Cs$_2$Pt$_3$S$_4$ (cesium platinum sulfide) in Fmmm
functional: PBE
V/N: 28.7 Å^3/atom
expt.: volume 26.22 Å³/atom (diffraction)

Cu$_2$As$_2$O$_7$ in C2/m
functional: vdW-DF3-opt2
V/N: 12.5 Å^3/atom
expt.: Cu2As2O7 (C2/c): volume 12.40 Å³/atom (293 K, diffraction)